BaPbIn4O8 [Pm, #6] | HSE06 | calculated min. direct gap: 3.477 eV
Mg2Sn2S3Se [R-3m, #166] | r²SCAN+rVV10 (remark: doubtful: the gap is so narrow that the bands may be crossed or inverted) | calculated min. direct gap: 0.833 eV
PbCdF4 [P4/mmm, #123], pressurized to 10 GPa | PBEsol+D3(BJ) | calculated min. direct gap: 3.674 eV
KSbI4 [C2/m, #12], (100)-plane biaxial strain: +1.5% | DD-RSH-CAM | calculated min. direct gap: 2.707 eV
AlIn2Se3 [P1, #1], +1.2% strain applied along the [010] axis | HSE06+D3 | calculated min. direct gap: 1.725 eV | strain-induced change in total energy: 0.844 meV/atom | σ (uniaxial, tension positive): 0.791 GPa
Cs2SnO2 [P-1, #2] | HSE06 | calculated min. direct gap: 2.307 eV
Pb4CdS2Se3 [R-3m, #166], fixed Pb4MgS2Se3 cell | r2SCAN | calculated min. direct gap: 0.776 eV
CaLa2O4 [Fd-3m, #227] | LDA | calculated min. direct gap: 3.815 eV
chalcopyrite AgAlSe2 [I-42d], +0.5% uniaxial strain along [001] | HSE06 | calculated min. direct gap: 2.322 eV | median ħω of optical transitions: 6.598 eV | strain-induced change in total energy: 0.054 meV/atom | σ (uniaxial, tension positive): 0.156 GPa [experimental value: unstrained AgAlSe2 (I-42d): band gap 2.55 eV]
GeF4 [C2/c], +2% biaxial strain in the (010) plane | HSE06+D3 | calculated min. direct gap: 8.368 eV | strain-induced change in total energy: -0.508 meV/atom | average in-plane stress (tensile positive): 0.302 GPa
InAlSb2 [P3m1] | GW (G0W0 from PBE) | calculated min. direct gap: 0.862 eV
hexagonal lanthanum oxysulphide, -3% strain applied along the [1-100] axis | MS2 | calculated min. direct gap: 3.377 eV
FeSi2 [Cmce] | HSE06 | calculated min. direct gap: 1.752 eV | harmonic mean of the directional hole effective masses: 0.263 m_e [experimental value: smallest direct gap 0.83 eV, hole mass 0.9 m_e (multi-band fit to Udono's measured conductivity)]
C4H5NO4S [P-1, #2] | HSE06+D3 | calculated min. direct gap: 5.015 eV
Cd4Sn4PNAs6 [P1], on the lattice of Zn4Sn4PNAs6 | HSE06 (remark: doubtful: the k-points may have missed a band edge, or a crossing of bands) | calculated min. direct gap: 0.243 eV
C14H16Cl2N2O6 [P-1, #2] | LDA | calculated min. direct gap: 1.405 eV